DFT results

β1-NiZn (space group #123) / DFT-r2SCAN / density of states within about 0.2 eV of the Fermi level 0.282 states/eV per atom / mean Fermi velocity 8.048 10⁵ m/s
MgC2 (space group I4/mmm) / DFT-PBEsol (remark: without LO-TO splitting) / highest zone-center phonon 1899 cm-1
tetragonal Zn2HgSSe2 (space group #119) / Stillinger-Weber (force field) / bulk modulus 69 GPa
trigonal HfMoC (space group #156) / DFT-r2SCAN / lowest optical phonon at the zone centre (negative if imaginary) 123.8 cm⁻¹
delta-TiCu / DFT-PBE / formation energy -0.05 eV/atom [measured: TiCu (P4/nmm): formation enthalpy = -22.2 kJ/mol (powder, calorimetry)]
NbTaMo2 (space group Cmmm) / DFT-PBE / volume 16.9 Å³/atom
ThCr2Si2-type BaRu2As2 / WC / density of states within about 0.2 eV of the Fermi level 0.365 states/eV per atom
Hf2CP (space group P-3m1) / SevenNet-0 (machine-learned potential) / bulk modulus 165 GPa
Cd2ZnGe (space group F-43m) / PET-OMat-S (machine-learned potential) / formation energy 0.17 eV/atom
cubic Al4SbAs3 (space group #215) / DFT (LDA) / volume 23.8 Å³/atom
rhombohedral ZnCSe3 (space group #167) / DFT-PBEsol / elastic constant C44 13.93 GPa / Poisson's ratio (Hill average) 0.344 / longitudinal speed of sound in a polycrystal 3.881 km/s / transverse speed of sound in a polycrystal 1.894 km/s / elastic Debye temperature 234.0 K
cubic Ba3Sr (space group #225) / DFT-PBEsol / volume 56.3 Å³/atom
trigonal ScInN2 (space group #156) / revTPSS / volume 15.2 Å³/atom
L12 AuCu3 (space group #221) / DFT-PBEsol / Poisson's ratio (Hill average) 0.350 / longitudinal speed of sound in a polycrystal 4.431 km/s / transverse speed of sound in a polycrystal 2.131 km/s / elastic Debye temperature 304.8 K [measured: Debye temperature = 284 K]
cubic Na (space group #229) / DFT-r2SCAN / resistivity at 300 K 3.0 μΩ cm [measured: resistivity = 4.27 μΩ cm (printed as conductivity)]
tetragonal YScP2O8 (space group #119) / DFT-PBE / hole mass (harmonic mean over directions) 2.836 m_e / shear modulus (Hill average) 65.83 GPa / Young's modulus (Hill average) 170.3 GPa / highest zone-centre vibration of the computed cell 1057 cm⁻¹ / energy of mixing from YPO4 and ScPO4 in the I41/amd structure 17.16 meV/atom / Poisson's ratio (Hill average) 0.293